DFT results

formula, symmetry, case, measured, method, remark, result
TiTaW4, F-43m, -, -, SevenNet-0 (machine-learned potential), -, volume 17.4 Å³/atom
C6Br3F3, "C2/c, monoclinic", -, -, LDA, -, m_e* 0.85 mₑ
cubic double perovskite Sr2AlTaO6, -, -, a = 7.791 Å (double perovskite), HSE, -, unit cell dimension a 7.785 Å; D_calc 6.747 g/cm³; average distance from each atom to its closest neighbor 2.089 Å
MgPb3TeS2Se, P1, at 1 GPa, -, GGA-PBEsol, -, calculated minimum direct band gap 0.860 eV
Ag2Cu5, "I4/mmm, tetragonal", I4/mmm starting geometry, -, SevenNet-l3i5 (machine-learned potential), -, incompressibility 117 GPa
NaPtO6I, P312, -, -, MACE-MPA-0 (machine-learned potential), -, minimum optical phonon frequency ω_min at the Γ point (imaginary modes negative) 131.1 1/cm
Cu3AgGa2Al2Te8, C2, +1.6% biaxial strain in the (001) plane, -, r²SCAN, -, calculated band gap 0.27 eV
Ag2AlF5, "Immm, orthorhombic", -, -, PET-MAD-S 1.6 (machine-learned potential), -, formation energy from the elements -2.56 eV per atom
PdInF6, "P21/c, monoclinic", -, -, OFR2, -, DOS within ~0.4 eV of E_F 0.237 states/eV per atom
beta-InSe, -, "(0001) plane strained biaxially by +2%, remaining dimensions unchanged", unstrained InSe (P63/mmc): highest zone-centre phonon 227 cm⁻¹ (micro-Raman at room temperature), SevenNet-l3i5+D3(BJ) (machine-learned potential), without LO-TO splitting, ω_max(Γ) 208 1/cm
Cd7Al, Fm-3m, -, -, GGA-PBEsol, without LO-TO splitting, ω_max(Γ) 194 1/cm
Sc2Sn2O7, "C2/m, monoclinic", -, -, GGA-PBEsol, -, volume 14.4 Å³/atom
Sc2V3Rh, R-3m, -, -, GGA-PBEsol, without LO-TO splitting, ω_max(Γ) 307 1/cm
Ti3Ir2Cu2Al, "Pmm2, orthorhombic", -, -, PET-OMat-S (machine-learned potential), -, volume 14.9 Å³/atom
Cd5PbS3Se3, P3m1, -, -, PBEsol+D3(BJ), -, m_e* 0.20 mₑ
BaMg5Ga2, Immm, -, -, SevenNet-0 (machine-learned potential), -, formation energy from the elements -0.21 eV per atom
MgGa2O4, "Pnma, orthorhombic", -, -, GGA-PBEsol, -, formation energy from the elements -2.15 eV per atom
Mo4CrSi3, "I4/mcm, tetragonal", +0.5% biaxial strain parallel to (100), -, MACE-MPA-0 (machine-learned potential), -, energy difference ΔE with respect to the unstrained lattice 0.884 meV/atom; average in-plane stress (tensile positive) 2.051 GPa
Fe2Pd2Ni5, "C2/m, monoclinic", +3% biaxial strain parallel to (010), -, EAM (force field), -, volume 12.2 Å³/atom
Y3Cd2Al7, R-3m, -, -, PET-MAD-S 1.6 (machine-learned potential), -, VRH shear modulus G 33.71 GPa; VRH-averaged elastic modulus E 87.77 GPa; C11 120.8 GPa; C12 45.45 GPa; C13 50.67 GPa; C33 130.3 GPa
Ca3Sc3Sn2TaO14, P321, -, -, r²SCAN, -, volume 14.1 Å³/atom
Y4IrSe3, "Cmmm, orthorhombic", same cell size and shape as Y4IrS3, -, AM05, -, DOS within ~0.2 eV of E_F 0.606 states/eV per atom
MgZn3Se4, "P-43m, cubic", -, -, PET-OMAD-S (machine-learned potential), -, incompressibility 57 GPa
L12 VCo3, -, +1.6% biaxial strain parallel to (001), -, MS2, -, DOS within ~0.2 eV of E_F 0.538 states/eV per atom; ⟨v_F⟩ 3.144 10⁵ m/s
Zr4NiPtGe2Si2, Cm, -, -, r²SCAN, -, formation energy from the elements -0.98 eV per atom
Ca2MnO3, "Immm, orthorhombic", +3.6% uniaxial strain parallel to [010], -, LDA, -, magnetization M 0.00 Bohr magnetons per atom
SiTe2, I4/mcm, at 4.5 GPa, -, BEEF-vdW, -, volume 24.7 Å³/atom
BaCa4Te3Se2, Cm, +1.2% biaxial strain in the (010) plane, -, r²SCAN, -, hole effective mass (harmonic mean over directions) 0.415 mₑ; energy difference ΔE with respect to the unstrained lattice 2.274 meV/atom; average in-plane stress (tensile positive) 0.933 GPa
TiSnPt10P2, "I4/mmm, tetragonal", -, -, LAK, doubtful: it includes the strain energy of another functional's geometry, formation energy from the elements -0.52 eV per atom
Au2HgSiSe4, "Pmn21, orthorhombic", -, -, TPSS, doubtful: it includes the strain energy of another functional's geometry, formation energy from the elements -0.12 eV per atom
Rb2K2Ag2AsP, "P1, triclinic", "P1 ordering, 67% unlike pairs", -, GGA-PBEsol, -, volume 29.5 Å³/atom
V3Si5Ge, "C2, monoclinic", -, -, PET-MAD-S 1.6 (machine-learned potential), -, incompressibility 169 GPa